Hg2NI (space group P63/mmc)
functional: HSE06
formation enthalpy: 0.22 eV/atom

C6BrI2N3O6 (space group C2)
functional: rVV10
ρ: 2.782 g cm⁻³
average nearest-neighbor distance ⟨dNN⟩: 1.427 Å
a-axis lattice constant: 12.11 Å
unit cell dimension b: 9.656 Å
c lattice constant: 5.580 Å
angle between the a and c axes of the conventional cell: 95.74 degrees

monoclinic CoI3 (space group C2/m, No. 12), [010] axis strained uniaxially by +1.6%
functional: r²SCAN+rVV10
cell volume per atom: 31.3 Å³/atom

monoclinic SnWSe4 (space group P2/m, No. 10)
functional: rVV10
formation enthalpy: -0.25 eV/atom

triclinic ordered InAl0.5Ga0.5Se3 (space group P1, No. 1)
functional: HSE06
a-axis lattice constant: 6.992 Å
unit cell dimension b: 7.007 Å
c lattice constant: 7.015 Å
ρ: 4.792 g cm⁻³
average nearest-neighbor distance ⟨dNN⟩: 2.413 Å
minimum distance from Se to its nearest neighbors: 2.322 Å

monoclinic ScCrW4 (space group Cm, No. 8), under 3 GPa
functional: r2SCAN
a-axis lattice constant: 10.05 Å
unit cell dimension b: 3.118 Å
c lattice constant: 6.311 Å
ρ: 14.76 g cm⁻³
average nearest-neighbor distance ⟨dNN⟩: 2.648 Å
minimum distance from Sc to its nearest neighbors: 2.753 Å

orthorhombic RuCoNiSi6 (space group Imm2, No. 44), under 9 GPa
functional: r2SCAN
electronic density of states near the Fermi level (within about 0.2 eV): 0.293 states/eV per atom

orthorhombic MnAu2Al (space group Pmmm, No. 47)
functional: MACE-MPA-0 (machine-learned potential)
remark: doubtful: it relaxed to a cell whose proportions differ from the given one's by over 8%
Debye characteristic temperature from elastic data: 213.2 K

monoclinic PbMgSn2SeS3 (space group Cm, No. 8)
functional: r2SCAN
calculated minimum direct band gap: 1.106 eV

ZnV2O4 (space group R3m), no spin
functional: MS1
remark: doubtful: it includes the strain energy of another functional's geometry
total energy referenced to the ferromagnetically initialised calculation: 325.7 meV per V atom

trigonal ZrW4Se10 (space group P-3m1, No. 164)
functional: HSE06
electronic density of states near the Fermi level (within about 0.4 eV): 0.310 states/eV per atom

trigonal GaAl4BAs6 (space group P3m1, No. 156)
functional: revPBE0
calculated energy gap: 1.62 eV

cubic HfFe2Ge (space group Fm-3m, No. 225)
functional: HSE06
remark: doubtful
average electron effective mass: 1.89 m₀

monoclinic ordered W0.75Mo0.25Ge0.5Si1.5 (space group Pm, No. 6), [010] axis strained uniaxially by +2%
functional: AM05
electronic density of states near the Fermi level (within about 0.4 eV): 0.158 states/eV per atom

CuScBrI3 (space group P1)
functional: r²SCAN+rVV10
cell volume per atom: 36.3 Å³/atom

monoclinic Ta2MnSe4 (space group C2/m, No. 12), all spins aligned parallel
functional: LDA
maximum local spin moment: 3.824 μ_B

orthorhombic ordered SnS0.75Se0.25 (space group Amm2, No. 38), under 1.5 GPa
functional: GW (G₀W₀@HSE06)
calculated energy gap: 0.52 eV
measured: SnS0.75Se0.25 (alloy, orthorhombic, Pnma): smallest direct gap = 1.2 eV (film, UV-Vis transmission)

Fe3As (space group Pm-3n)
functional: r²SCAN+SOC
net spin moment: 1.99 Bohr magnetons per atom

tetragonal Li2LaYS4 (space group I-4m2, No. 119)
functional: AM05
calculated minimum direct band gap: 2.182 eV

monoclinic ordered Hf0.75Ti0.25RhAs (space group Pm, No. 6)
functional: r2SCAN
cell volume per atom: 15.9 Å³/atom

monoclinic CrPt3Te8 (space group C2/m, No. 12)
functional: r²SCAN+rVV10
electronic density of states near the Fermi level (within about 0.4 eV): 0.273 states/eV per atom
spin polarization P close to the Fermi level: -0.28 %
maximum local spin moment: 3.139 μ_B

trigonal Ta2MoSe4Te2 (space group P3m1, No. 156), under biaxial strain of +1.5% in the (0001) plane
functional: r²SCAN+rVV10
perpendicular strain ε⊥ along the (0001) normal: -0.442 %

orthorhombic Cr3Al2Ga2 (space group Cmmm, No. 65)
functional: r2SCAN
electronic density of states near the Fermi level (within about 0.2 eV): 0.435 states/eV per atom
spin polarization P close to the Fermi level: 10.87 %
maximum local spin moment: 3.186 μ_B

wurtzite ZnO (space group P63mc), -1.2% biaxial strain in the (10-10) plane
functional: PET-OMat-S+D3(BJ) (machine-learned potential)
cell volume per atom: 12.0 Å³/atom
measured: unstrained ZnO (P63mc): volume = 11.80 Å³/atom (diffraction)